Calculated properties

indium hafnium oxide (In8Hf2O15) (C2/c)
functional: r2SCAN
calculated electronic band gap: 0.00 eV

ScGaTi4Nb2O16 (P2)
functional: HSE06
calculated electronic band gap: 4.00 eV

Na4AgAu intermetallic (P4/mcc)
functional: r2SCAN
calculated electronic band gap: 0.00 eV

TlGeTaO5 (Pnma)
functional: HSE06
calculated electronic band gap: 4.12 eV

Ag3Cu3P2S8 (P1)
functional: HSE06
calculated electronic band gap: 2.34 eV
expt.: Ag1.5Cu1.5PS4 (alloy, Pmn21): band gap 2.37 eV (diffuse reflectance)

TeSeO4 (C2)
functional: HSE06
calculated electronic band gap: 4.34 eV

BN (P63mc)
functional: r2SCAN
calculated electronic band gap: 3.00 eV
expt.: BN (phase not stated): band gap 6.4 eV (300 K, indirect)

lutetium zinc hafnium fluoride (LuZn3Hf3F21) (C2/c)
functional: r2SCAN
calculated electronic band gap: 6.48 eV

Lu5Y5Pt8Cu2Sn2Sb8 (I-4)
functional: r2SCAN
calculated electronic band gap: 0.35 eV

Sr5BiS2F9 (P4mm)
functional: HSE06
calculated electronic band gap: 1.25 eV

barium rhenium oxide (BaRe2O8) (Fddd)
functional: HSE06
calculated electronic band gap: 5.54 eV

gadolinium hafnium oxide (Gd2Hf4O11) (Cm)
functional: HSE06
calculated electronic band gap: 5.93 eV

HfTi2GeO8 (I-42m)
functional: r2SCAN
calculated electronic band gap: 3.14 eV

molybdenum carbide (MoC) (I4_1md)
functional: HSE06
calculated electronic band gap: 0.00 eV
expt.: MoC (NaCl type, Fm-3m): band gap 0 eV (a metal, no gap)

cadmium hafnium sulfide (CdHfS3) (R-3)
functional: HSE06
calculated electronic band gap: 2.53 eV

Mg3Ta5Au4 intermetallic (P4/mmm)
functional: PBEsol
calculated electronic band gap: 0.00 eV

indium oxide (InO) (I4/mmm)
functional: evGW0
calculated electronic band gap: 2.05 eV

CaPb2SnTe4 (R-3m)
functional: HSE06
calculated electronic band gap: 1.14 eV

Cs2Rb2K2O (I41/acd)
functional: r2SCAN
calculated electronic band gap: 0.00 eV

Li4Lu2HfPt9Be38 (Imm2)
functional: HSE06
calculated electronic band gap: 0.61 eV

copper niobium molybdenum oxide (CuNbMoO6) (Cm)
functional: HSE06
calculated electronic band gap: 1.06 eV

lead lutetium oxide (Pb4Lu2O7) (P-42m)
functional: HSE06
calculated electronic band gap: 0.86 eV

CsAu3In6 intermetallic (P-3m1)
functional: r2SCAN
calculated electronic band gap: 0.00 eV

calcium iridium hydride (CaIrH3) (Cmcm)
functional: HSE06
calculated electronic band gap: 0.00 eV